DFT results

1. monoclinic Mo2Te3S [Cm, monoclinic]: DFT (LDA) computed electronic band gap 0.6 eV
2. NaAlGe [P4/nmm], (100) surface, 6.3 Å film: DFT (r2SCAN) (remark: doubtful: it includes the strain energy of another functional's geometry) surface energy σ 0.7 J m⁻²
3. BaSrMg2 intermetallic, thin (010)-oriented layer, ~8 Å thick, indexed on the ordered crystal's axes: DFT (PBEsol) density of electronic states g(E) within roughly 0.2 eV on either side of the Fermi level 0.984 states/eV per atom
4. Mg2SnBr6 (magnesium tin bromide), Vac_{Mg}⁰ center in a sheet, periodic cell with 27 atoms: DFT (PBE) electron affinity 5.7 eV
5. monoclinic NiAgCu2 intermetallic [P2_1/m, monoclinic], (010) surface, 4.0 Å thin film: r2SCAN+rVV10 WF 4.4 eV
6. hexagonal HfAl intermetallic [P-6m2, hexagonal]: DFT (PBEsol) volume per atom 19 Å3/atom
7. Ge2SiC [P3m1], (11-20) surface, 7.2 Å film: DFT (PBEsol) (remark: doubtful: it includes the strain energy of another functional's geometry) surface energy σ 0.8 J m⁻²
8. monoclinic NiPdGeSi [P2_1/m, monoclinic]: DFT (PBE) a-axis lattice constant 5.488 Å, lattice parameter b 3.449 Å, cell parameter along the c axis 6.114 Å, volumetric mass density 7.628 g/cm^3, mean NN distance 2.385 Å, lattice parameter β (conventional cell) 90.31 degrees
9. monoclinic CdPb4S4Se [Cm, monoclinic], P_{S} center (site 3 of 4), P doping level: 12.5%: DFT (PBEsol) a-axis lattice constant 13.72 Å, lattice parameter b 4.108 Å, cell parameter along the c axis 10.08 Å, average distance from the impurity site to the 6 nearest atoms 2.831 Å, relative change in mean atomic volume -0.954 %
10. trigonal Ga6P5N [P31m, trigonal]: PET-OMat-S (machine-learned potential) formation energy -0.4 eV atom⁻¹
11. monoclinic arsenic telluride (As2Te3) [C2/m, monoclinic], isolated sheet, N = 4 layers: HSE06@PBE ionization potential (IP) 4.9 eV
12. monoclinic Mo4SSeTe6 [Pm, monoclinic]: PBE+D3(BJ) mean interlayer distance 13.05 Å
13. GaInSeTe, isolated sheet: AM05 (remark: doubtful) electron affinity 4.3 eV
14. orthorhombic Al5PAs3Sb [Imm2, orthorhombic]: PET-MAD-S 1.6+D3(BJ) (machine-learned potential) isotropic shear modulus μ (Hill approximation) 38.10 GPa, polycrystalline Young's modulus (Hill) 96.28 GPa, ν_VRH 0.264, hardness (Vickers, empirical estimate) 5.753 GPa, speed of sound (longitudinal, polycrystalline) 5.699 km s⁻¹, transverse acoustic velocity v_T in polycrystalline form 3.229 km s⁻¹
15. AgInTe2 [I-42d], (110) surface, 9.3 Å film: DFT (PBE) ionization potential (IP) 5.2 eV
16. tetragonal HfTa2C3 (hafnium tantalum carbide) [I4/mmm, tetragonal]: MACE-MPA-0 (machine-learned potential) lowest ω_opt(Γ) (< 0 if imaginary) 125.6 1/cm
17. In6Se3Te2S, isolated sheet: DFT (PBEsol) (remark: doubtful) electron affinity 4.1 eV
18. 3R-Nb2CS2, isolated sheet, number of layers: 1: PBE+D3(BJ) cleaving energy 0.6 J m⁻²
19. trigonal Ir2ZnSi2 (iridium zinc silicide) [P-3m1, trigonal], Vac_{Ir}⁰ center, 30-atom cell, μ_i = μ_i(pure element): DFT (PBE) formation enthalpy 1.6 eV
20. Al [Fm-3m]: DFT (PBEsol) volume per atom 16 Å3/atom; vs measured: volume 16.41 Å³/atom (diffraction)
21. TiTaAl4 [Amm2]: PET-OMat-S (machine-learned potential) isotropic shear modulus μ (Hill approximation) 70.05 GPa, polycrystalline Young's modulus (Hill) 175.8 GPa
22. Rb2Au2I5Cl [Cm]: DFT (r2SCAN) volume per atom 40 Å3/atom
23. ZrWC2 [P-6m2]: PET-OMAD-S (machine-learned potential) elastic constant C44 89.18 GPa, ν_VRH 0.284, speed of sound (longitudinal, polycrystalline) 6.328 km s⁻¹, transverse acoustic velocity v_T in polycrystalline form 3.477 km s⁻¹, Debye temperature derived from elastic moduli 510.1 K
24. alpha-cesium perrhenate(001) [I4_1/amd, tetragonal], 14.7 Å thin film: DFT (PBEsol) electron affinity 3.2 eV
25. tetragonal AgNiIn4 intermetallic [I422, tetragonal]: DFT (PBE) density of electronic states g(E) within roughly 0.4 eV on either side of the Fermi level 0.492 states/eV per atom
26. orthorhombic tantalum pentoxide (Ta2O5) [Pmmn, orthorhombic], (010) surface, 13.0 Å thin film: DFT (r2SCAN) electron affinity 4.4 eV; vs measured: Ta2O5 (phase not stated): electron affinity 3.2 eV
27. LiO4Br, Se_{Br} center in a sheet, 1 out of 4: DFT (PBE) (remark: doubtful: it includes the strain energy of another functional's geometry) substitution energy E_sub -3.0 eV
28. rhombohedral NiAu intermetallic [R-3m, rhombohedral], (10-10) surface, 4.1 Å thin film: EAM (force field) surface energy σ 1.4 J m⁻²
29. alpha-lead fluoride(010), 5.8 Å thin film: RPBE electron affinity 1.6 eV
30. W2Mo3 [C2/m], neutral Mo vacancy (site 1 of 2), 25-atom cell: DFT (r2SCAN) density of electronic states g(E) within roughly 0.4 eV on either side of the Fermi level 0.532 states/eV per atom
31. willemite-II Si3N4 [I-43d], In substituting for Si, 1 in 12: PW91 M_tot per cell 0.959 μB, maximum atom-resolved spin moment 0.042 μB
32. Al2O3 [R-3], (11-20) surface, 9.6 Å film: DFT (PBE) (remark: doubtful: it includes the strain energy of another functional's geometry) surface energy σ 1.7 J m⁻²; vs measured: Al2O3 (phase not stated): mean surface energy 0.905 J/m² (polycrystal)